First-principles data

According to MACE-MPA-0 (machine-learned potential), M'-TaYO₄ in P2/c (+0.8% (001) biaxial strain) has a volume of 12.9 Å³ per atom. As measured, unstrained TaYO4 (P2/c) has a volume of 12.25 Å³/atom (diffraction).
At the EAM (force field) level, PdCo in R-3m shows a volume of 13.2 Å³ per atom.
According to DFT-LDA, PAsO₄ in Pnma (-1% (100) biaxial strain) has a volume of 11.4 Å³ per atom. Experimentally, unstrained PAsO4 (Pnma) has a volume of 12.71 Å³/atom (diffraction).
At the GFN1-xTB (tight binding) level, NbTiS4 in P-6m2 shows a volume of 16.4 Å³ per atom.
At the PBE+U level, MnTl₃F₆ in R3̄ shows a volume of 20.5 Å³ per atom.
At the PBE+U level, GdEuLiTe₃ in Pnma shows a volume of 31.4 Å³ per atom.
At the vdW-DF2 level, InB₃N₄ in P4̄3m shows a volume of 8.7 Å³ per atom.
At the GGA-PBE level, wurtzite ZnSe shows a volume of 23.8 Å³ per atom. In experiments on ZnSe (P63mc), the volume is 22.39 Å³/atom (diffraction).
At the SevenNet-l3i5 (machine-learned potential) level, hexagonal close-packed Tc shows a volume of 14.6 Å³ per atom. As measured, Tc (P63/mmc) has a volume of 14.30 Å³/atom (diffraction).
According to GGA-PBE, t-ZrO₂ has a volume of 11.5 Å³ per atom. In the lab, it shows a volume of 11.13 Å³/atom (diffraction).
At the GGA-PBEsol level, Mo₅ZrN₆ in C2/m shows a volume of 10.1 Å³ per atom.
According to GGA-PBEsol, Al₃InAs₄ in Cm (+2% uniaxial deformation along [001]) has a volume of 24.3 Å³ per atom.
At the GGA-PBEsol level, Fe₂B in I4/mcm shows a volume of 8.6 Å³ per atom. Experiment gives Fe2B (I4/mcm) a volume of 9.24 Å³/atom (diffraction).
According to GGA-PBEsol, CaCu5-type LaNi5 in P6/mmm (at 4 GPa) has a volume of 13.4 Å³ per atom. Experimentally, LaNi5 (P6/mmm) at ambient pressure has a volume of 14.42 Å³/atom (diffraction).
According to GFN1-xTB (tight binding), B₃NP₂ in P3m1 (+0.75% uniaxial deformation along [112̄0]) has a volume of 10.0 Å³ per atom.
According to MACE-MPA-0 (machine-learned potential), Cr2O3 in R-3c (-2% biaxial strain in the (10-10) plane) has a volume of 10.0 Å³ per atom. In the lab, unstrained Cr2O3 (R-3c) shows a volume of 9.64 Å³/atom (diffraction).
At the GGA-PBE level, TaScBa₂O₆ in P4/mmm (+1% (110) biaxial strain) shows a volume of 14.6 Å³ per atom.
At the DFT-LDA level, Hg3Bi2 in Pn-3m shows a volume of 32.4 Å³ per atom.
At the GFN1-xTB (tight binding) level, hexagonal BN (+2.4% uniaxial deformation along [11̄00]) shows a volume of 9.3 Å³ per atom. When unstrained BN (P63/mmc) is measured, the volume is 9.04 Å³/atom (diffraction).
According to MACE-MPA-0 (machine-learned potential), Zn2SSe in P3m1 has a volume of 22.0 Å³ per atom.
According to GGA-PBEsol, wurtzite LiCl has a volume of 20.1 Å³ per atom. As measured, LiCl (Fm-3m) has a volume of 17.00 Å³/atom (diffraction).
At the r²SCAN level, NbTa₂N₃ in R32 (+0.8% (101̄0) biaxial strain) shows a volume of 10.9 Å³ per atom.
According to MACE-MPA-0 (machine-learned potential), Ir4GeSi3 in R3 has a volume of 13.6 Å³ per atom.
At the PET-OMat-S (machine-learned potential) level, AlRu in P2₁3 shows a volume of 14.1 Å³ per atom. When AlRu (Pm-3m) is measured, the volume is 13.39 Å³/atom (diffraction).